tetragonal Ru₅CoNi₂ (No. 139); PET-OMat-S (machine-learned potential); elastic tensor component C44 171.4 GPa; Poisson's ratio (Hill) 0.280; longitudinal wave velocity of the polycrystalline aggregate 6.179 km s⁻¹; transverse acoustic velocity vT in polycrystalline form 3.414 km s⁻¹; Debye temperature (elastic) 484.6 K
monoclinic C₈H₅NiS₅ (No. 4); PBEsol+SOC; magnetization M 0.05 μ_B/atom
monoclinic Ag₃Cd₂SbO₆ (No. 12); MACE-MPA-0 (machine-learned potential); formation enthalpy -0.99 eV per atom
tetragonal Pt₃PdFe₄ (No. 99); PET-OMat-S (machine-learned potential); formation enthalpy -0.17 eV per atom
Fe6Cu3PdIr2 (P4/mmm); PBEsol; theoretical density 11.61 g/cm3; average distance from each atom to its closest neighbor 2.543 Å; a-axis lattice constant 2.602 Å; unit cell dimension c 21.48 Å; avg. NN distance at the Ir site (12 neighbors) 2.594 Å
monoclinic PdCu₄Ag₂In₂ (No. 12); vdW-DF-C09; average DOS within approximately ±0.2 eV of the Fermi level 0.329 states/eV per atom
ZrTaSn2S8 (P2/m); r²SCAN+D3(BJ); cell volume per atom 22.5 Å³ per atom
rhombohedral Pb₆HgSTe₆ (No. 160); PBEsol; formation enthalpy -0.33 eV per atom
V2Co3Ni3 (Pmmm); GAM (remark: doubtful: it includes the strain energy of another functional's geometry); formation enthalpy -0.04 eV per atom
orthorhombic Sc₂S₂Te (No. 71); PBEsol (remark: doubtful); average electronic part of the relative permittivity 10.98; n∞ (orientational average) 3.314
monoclinic RbCoSe₂ (No. 15); PBEsol; cell volume per atom 26.2 Å³ per atom
tetragonal MgInAlTe₄ (No. 82); mTASK; me* 0.46 m_e
chalcopyrite magnesium germanium arsenide, external pressure of 0.5 GPa; PET-OMAD-S (machine-learned potential); modulus of rigidity (Hill average) 24.52 GPa; isotropic Young's modulus in the Voigt–Reuss–Hill (VRH) scheme 64.34 GPa; elastic tensor component C11 84.15 GPa; elastic tensor component C12 47.82 GPa; elastic tensor component C13 45.62 GPa; elastic tensor component C33 70.14 GPa
rhombohedral Cu₂MoCl₆ (No. 146); rev-vdW-DF2; cell volume per atom 21.8 Å³ per atom
rhombohedral HfV₂C₂ (No. 166); PBEsol; average DOS within approximately ±0.2 eV of the Fermi level 0.436 states/eV per atom
tetragonal FeCo₂Pt (No. 123); PBEsol; formation enthalpy -0.08 eV per atom
tetragonal Ta₃Ti₃In₂ (No. 107); MACE-MPA-0 (machine-learned potential); elastic tensor component C44 83.66 GPa; Poisson's ratio (Hill) 0.348; longitudinal wave velocity of the polycrystalline aggregate 4.323 km s⁻¹; transverse acoustic velocity vT in polycrystalline form 2.089 km s⁻¹; Debye temperature (elastic) 264.5 K
triclinic C₂₀H₁₆Br₂ (No. 2), external pressure of 6 GPa; vdW-DF2; me* 1.18 m_e
orthorhombic NbNi₂Al₈ (No. 71); PBEsol+DMFT; largest persistent d-electron local moment in the paramagnet 0.086 μB; largest instantaneous d-shell magnetic moment 1.714 μB; m*/m_band 1.087
hexagonal SrPdO₃ (No. 194); BEEF-vdW; lowest zone-center optical phonon frequency (negative if imaginary) -67.94 1/cm
LaYSbAs (R3m); HSE06; cell volume per atom 29.5 Å³ per atom
Cr3Si-type Ti₃Pt, +1.5% shear, axes [110] and [001]; PBEsol; average DOS within approximately ±0.2 eV of the Fermi level 1.225 states/eV per atom; elastic strain energy 0.670 meV per atom; shearing stress 0.898 GPa
MgHgZn2S3Se (Cm); r²SCAN; reciprocal of the direction-averaged inverse hole effective mass 0.392 m_e
Hf4SnS6Se4 (P3m1), at 0.5 GPa; r²SCAN+D3(BJ); me* 0.53 m_e
monoclinic MgBi₂O₄ (No. 12), external pressure of 6 GPa; GAM; me* 0.75 m_e
monoclinic Tl₂RuCl₂Br₄ (No. 12); r²SCAN; shortest Ru–neighbor distance in the first coordination shell 2.296 Å; longest Ru bond length in the first coordination shell 2.510 Å
rhombohedral SrCd₂Au₂Al₂ (No. 166); PBEsol; lowest zone-center optical phonon frequency (negative if imaginary) 48.84 1/cm
monoclinic PbGaF₅ (No. 15); LDA (remark: doubtful: it includes the strain energy of another functional's geometry); formation enthalpy -2.67 eV per atom
B-type yttrium oxide; PBEsol; cell volume per atom 13.5 Å³ per atom [observed: Y2O3 (Ia-3): volume = 14.89 Å³/atom (diffraction)]
rhombohedral VSb₃Te₈ (No. 166); vdW-DF2; average DOS within approximately ±0.4 eV of the Fermi level 0.842 states/eV per atom; spin polarisation near the Fermi level 9.26 %; largest atomic spin magnetic moment 1.413 μB
rhombohedral Sc₄SeTe₂ (No. 166); r²SCAN; theoretical density 4.960 g/cm3; average distance from each atom to its closest neighbor 2.849 Å; a-axis lattice constant 3.896 Å; unit cell dimension c 39.28 Å; avg. NN distance at the Te site (6 neighbors) 2.944 Å
monoclinic Y₂WMoGe₂C (No. 8), -1.5% uniaxial deformation along [001]; r²SCAN; elastic strain energy 2.141 meV per atom; uniaxial stress σ (positive in tension) -2.426 GPa